Task: estimate the PBEsol+D3 result for the (11-20) facet of BaLaNO [R3m] (9.4 Å thick).
Answer: conduction band minimum below the vacuum level 1.30 eV

Task: estimate the PBEsol+DMFT result for HfTiI6 [P-31m].
Answer: long-time d-shell moment in the paramagnet (maximum over sites) 1.706 Bohr magnetons and largest unscreened (instantaneous) d-shell local moment 2.018 Bohr magnetons

Task: estimate the PBEsol result for BaBiO3 (barium bismuthate) [P-1].
Answer: lattice parameter a 6.115 angstrom, unit-cell parameter b 6.115 angstrom and length of lattice vector c 6.147 angstrom

Task: estimate the PET-OMAD-S+D3(BJ) (machine-learned potential) result for a sheet of AsSBr [P21/m] (3 layers).
Answer: cleavage energy Ecl 0.40 J m⁻²

Task: estimate the PBEsol result for Ba3Mg5ZnSb6 [P31m].
Answer: mean atomic volume 31.0 Å³ per atom

Q: What does PBEsol give for the (100) surface of HoCo2Si2 [I4/mmm] (5.7 Å film)?
A: The mean nearest-neighbor separation is 2.355 angstrom, the slab thickness d between the centres of the outermost atoms is 3.937 angstrom and the smallest interatomic separation is 2.171 angstrom.

Q: What does r2SCAN give for a substitutional copper impurity at the nickel site in Mo4Ni3 [P6/mmm] (dopant: Cu, 8.33%)?
A: The D(E) averaged from about 0.4 eV below to about 0.4 eV above EF is 1.067 states/eV per atom.

Q: What does r2SCAN+rVV10 give for the (110) facet of NaTl2AlF6 [Fm-3m] (8.8 Å thick)?
A: The theoretical energy band gap is 4.41 eV.

Q: What does LDA give for the (110) facet of HfIrCoAl [F-43m] (4.3 Å thick) (remark: doubtful: it includes the strain energy of another functional's geometry)?
A: The surface energy is 2.10 J m⁻².

Q: What does LDA give for the (0001) surface of Pd3In [P63/mmc] (15.9 Å film) (remark: doubtful)?
A: The D(E) averaged from about 0.2 eV below to about 0.2 eV above EF is 0.748 states/eV per atom.

Task: estimate the MACE-MPA-0 (machine-learned potential) result for Cu2ZnSnS4 (CZTS) [I-42m].
Answer: mean atomic volume 20.4 Å³ per atom
Experimentally, Cu2ZnSnS4 (I-4) has a volume of 20.02 Å³/atom (293 K, diffraction).

Q: What does HSEsol give for an atomically thin sheet of ScGeSe3 [Cmc21] (1-layer)?
A: The theoretical energy band gap is 0.00 eV.

Q: What does HSE06 give for the (110) facet of MgZnTe2 [I-42d] (20.0 Å thick)?
A: The mean nearest-neighbor separation is 2.676 angstrom, the slab thickness d between the centres of the outermost atoms is 18.37 angstrom and the smallest interatomic separation is 2.585 angstrom.

Q: What does PBEsol give for the (001) facet of Ag2Al [C2/c] (9.2 Å thick)?
A: The work function φ is 4.64 eV.

Q: What does r2SCAN give for a neutral sulfur vacancy in Rb2Mn3S4 [Ibam] (supercell size: 36 atoms) (remark: not the ground state)?
A: The avg. 1NN radial relaxation around the defect (+ outward, − inward) is -0.182 angstrom and the maximum host-atom displacement Δr_max is 0.369 angstrom.

Task: estimate the GW (G0W0 from HSE06) result for HgTl2PbBr4 [C2/m].
Answer: theoretical energy band gap 3.15 eV

Q: What does HSE06 give for the (100) facet of CaMnRuGe2 [I-4m2] (6.0 Å thick)?
A: The D(E) averaged from about 0.2 eV below to about 0.2 eV above EF is 0.338 states/eV per atom, the degree of spin polarisation around EF is -4.48 % and the maximum local spin moment is 3.968 Bohr magnetons.

Task: estimate the r2SCAN result for RuRhAl12 [Amm2].
Answer: lattice parameter a 8.933 angstrom, unit-cell parameter b 7.434 angstrom and length of lattice vector c 6.535 angstrom

Q: What does r2SCAN give for the (10-10) facet of ZrRh3Ge2 [P63/mmc] (7.3 Å thick)?
A: The surface energy is 1.94 J m⁻².

Task: estimate the vdW-DF3-opt2 result for the (100) surface of Y6In5Ga [Cmmm] (7.8 Å film) (remark: doubtful: it includes the strain energy of another functional's geometry).
Answer: surface energy 1.10 J m⁻²

Q: What does r2SCAN give for the (11-20) surface of CoNi3Cu3 [R3m] (6.2 Å film)?
A: The surface energy is 2.20 J m⁻².

Task: estimate the r2SCAN+D3(BJ) result for a sheet of VPt3S3Se5 [Cm] (1 layer).
Answer: magnetic moment per atom 0.08 μB per atom

Task: estimate the r2SCAN result for a thin film exposing the (111) face of ThPb3 (thickness ≈ 11 Å, Bi substituted for the outermost Pb) (remark: doubtful).
Answer: D(E) averaged from about 0.2 eV below to about 0.2 eV above EF 0.673 states/eV per atom

Q: What does PET-OMat-S (machine-learned potential) give for a neutral platinum vacancy (site 2 of 3) in Ca2HfPt4Ga3 [P-4m2] (30-atom cell, μi = μi(pure element))?
A: The defect formation enthalpy ΔHf is 1.78 eV.

Q: What does r2SCAN+D3(BJ) give for the (11-20) facet of GeC (germanium carbide) [P-6m2] (4.8 Å thick)?
A: The theoretical energy band gap is 0.00 eV.

Task: estimate the r2SCAN result for LaTlSSe [R3m].
Answer: mean atomic volume 30.9 Å³ per atom

Q: What does HISS give for the (001) facet of Cu2Al [I41/amd] (11.1 Å thick)?
A: The D(E) averaged from about 0.2 eV below to about 0.2 eV above EF is 0.207 states/eV per atom.

Task: estimate the HSE06 result for the (110) facet of BaYAgSe3 [Cmcm] (4.0 Å thick).
Answer: surface energy 0.61 J m⁻²

Q: What does MS1 give for full-Heusler FeCo2Ga?
A: The D(E) averaged from about 0.4 eV below to about 0.4 eV above EF is 0.441 states/eV per atom, the degree of spin polarisation around EF is -0.60 % and the maximum local spin moment is 2.790 Bohr magnetons.

Q: What does PBEsol give for the (110) facet of CrRu2Zn [P4/mmm] (4.1 Å thick)?
A: The surface energy is 2.55 J m⁻².

Q: What does PET-OMat-S (machine-learned potential) give for a neutral In vacancy in MnAu5In [P4/mmm] (28-atom cell, from the pure elements)?
A: The defect formation enthalpy ΔHf is 1.42 eV.

Q: What does r2SCAN give for a substitutional tellurium impurity at the sulfur site (next to 1 Sn and 2 Ti) in a sheet of Hf2Ti2SnS10 (on 1 of 30 sublattice sites)?
A: The ionization potential is 6.40 eV.